1. CdInSbTe in R3m: r²SCAN calculated Kane energy E$_{P}$ of the lowest direct interband transition 10.47 eV
2. Fe$_{7}$Ge$_{4}$ in Cmcm: r²SCAN+DMFT at 600 K with a fixed double counting change in resistivity ρ on lowering the assumed scattering rate from Γ to Γ/10 4 %, paramagnetic-state power factor at 600 K from dynamical mean-field theory 1.4 μW/(cm K²), electronic thermal conductivity κ$_{e}$ in the paramagnetic state at 600 K from DMFT 9.6 W m-1 K-1
3. Cu$_{2}$Ni$_{4}$P$_{6}$Sr$_{3}$ in Immm: r²SCAN with the coupling to phonons r2SCAN electronic specific heat coefficient γ, including any spin-orbit correction 26.68 mJ/(mol K²)
4. C$_{7}$Re$_{2}$Sc$_{5}$ in Cmmm: r²SCAN bulk modulus 190 GPa
5. CrGaSe$_{3}$ in Pnma: r²SCAN mean atomic volume 24 Å³ per atom [lab value: volume 23.41 Å³/atom (diffraction)]
6. beta-Sr2SiO4 in P21/c, temperature: 300: HSE06 largest principal value of the lattice thermal conductivity tensor at 300 K (HSE06, phonon BTE) 2.07 W m-1 K-1, directionally averaged lattice thermal conductivity κ$_{L}$ of the isotopically pure crystal at 300 K from the HSE06 phonon BTE 1.68 W m-1 K-1, relative weight of the four-phonon channel in the scattering of phonons that carry heat, from HSE06-based Boltzmann transport at 300 K 12.0 %, phonon mean free path at which the normalized cumulative κ$_{L}$ reaches 0.5 (BTE with HSE06, T = 300 K) 12.6 nm, a-axis lattice thermal conductivity at 300 K (BTE, HSE06) 1.53 W m-1 K-1, b-axis lattice thermal conductivity at 300 K (HSE06, phonon BTE) 2.07 W m-1 K-1
7. AlCuHg$_{2}$Te$_{4}$ in I-4, temperature: 300: r²SCAN+rVV10 max. principal κ$_{L}$ (300 K, BTE, r2SCAN) 1.25 W m-1 K-1, κ$_{L}$ (avg., isotopically pure, 300 K, r2SCAN-BTE) 1.18 W m-1 K-1, τ$_{4ph}$⁻¹/τ$_{tot}$⁻¹ for heat-carrying modes (r2SCAN-BTE, T = 300 K) 30.0 %, cutoff MFP giving half of the total lattice thermal conductivity at 300 K by the BTE with the r2SCAN meta-GGA 93.5 nm, BTE-calculated LTC along the a axis at 300 K using r2SCAN 1.14 W m-1 K-1, BTE-calculated b-direction phonon thermal conductivity κ$_{ph}$ at 300 K in r2SCAN 1.14 W m-1 K-1
8. spinel CoNi$_{2}$O$_{4}$ in Fd-3m: r²SCAN formation enthalpy -1.2 eV atom⁻¹
9. B$_{2}$ReTa$_{2}$ in P4/mbm, (2 0 1) face: r²SCAN surface energy γ 3.2 J/m^2
10. Bi2MgTe4 in R-3m: r²SCAN+rVV10 with the gap of HSE06, with independent particles film k at 193 nm 1.46, film refractive index at 193 nm 1.27
11. CdSnAsP in I212121, (100) surface: r²SCAN surface energy γ 0.7 J/m^2
12. Au$_{4}$Pa$_{3}$Zn$_{2}$ in C2/m: r²SCAN+rVV10 formation enthalpy -0.5 eV atom⁻¹
13. Al$_{4}$O$_{8}$Sn in C2/m: HSE06 calculated bandgap 5.5 eV
14. BiSc$_{3}$Te$_{3}$ in P2$_{1}$/m: r²SCAN, intrinsic part, bands filled at 300 K spin Hall conductivity σ$_{SH}$ from the r2SCAN meta-GGA -53 ħ/e S/cm, unconventional spin Hall conductivity (r²SCAN, spin polarisation along the spin flow) 170 ħ/e S/cm
15. BaLa$_{2}$O$_{5}$Pt in P4/mbm: a fit to the RPA's screening (on r²SCAN's bands) inverse screening length μ 1.41 Å⁻¹
16. GeInTe in R-3m: r²SCAN with spin-orbit coupling E$_{inv}$ (r2SCAN, negative for inverted bands) -0.17 eV
17. Ge4Te3Se in R3m: HSEsol calculated bandgap 0.3 eV
18. LiMgPtSn in F-43m: the Boltzmann equation for a metal (r²SCAN, scaled by Ziman's formula, with PBEsol's spin-orbit correction) r2SCAN Ziman electron-phonon resistivity at 77 K, SOC-corrected where applicable 1.84 micro-ohm cm
19. Sb$_{2}$Sc$_{3}$Se in Immm, (1 0 3) face: r²SCAN work function 3.6 eV
20. GaGeNi in F-43m: r²SCAN density ρ 7.51 g/cm3, E$_{hull}$ (compound itself excluded from the hull) 30 meV per atom, cohesive energy (E$_{coh}$) 4.06 eV atom⁻¹, density of states at the Fermi energy 0.33 per eV per atom
21. MoNi$_{8}$ in I4/mmm: r²SCAN+rVV10 modulus of elasticity in shear 101 GPa, E-modulus 267 GPa
22. CInZr$_{2}$ MAX phase in P6$_{3}$/mmc: linear response in r²SCAN electron-phonon coupling constant 0.18
23. Bi3VO7 in P-1: r²SCAN clamped-ion permittivity ε$_{∞}$ computed with the r2SCAN functional 5.35
24. ScMnGe in P-62m: r²SCAN modulus of elasticity in shear 65 GPa, E-modulus 159 GPa
25. MgZnS2 in P-4m2: QSGW with the vertex E$_{g}$ (QSGW with vertex corrections) 4.63 eV, E$_{g}$^dir (QSGW + vertex) 4.63 eV
26. Ge$_{3}$Ni$_{5}$ in C2/c: GGA-PBEsol formation enthalpy -0.4 eV atom⁻¹
27. ordered Hg$_{0.5}$Cd$_{0.5}$O in C2/m: HSE06 calculated bandgap 2.0 eV
28. Al$_{3}$CTa$_{5}$ in P6$_{3}$/mcm, (21-30) face: r²SCAN surface energy γ 2.5 J/m^2
29. B$_{2}$Mg$_{2}$Rh$_{5}$Si in P4/mbm: r²SCAN net magnetic moment μ 0.0 μB per atom
30. Ba$_{2}$Li$_{3}$N$_{4}$Ta in C2/c: r²SCAN density ρ 5.73 g/cm3, E$_{hull}$ (compound itself excluded from the hull) -9 meV per atom, cohesive energy (E$_{coh}$) 4.62 eV atom⁻¹
31. Y3Au4Ga7 in C2/m: r²SCAN net magnetic moment μ 0.0 μB per atom
32. CuGa3As2Se2 in P-4m2, (001) surface: r²SCAN+rVV10 E$_{vac}$ − E$_{VBM}$ 5.8 eV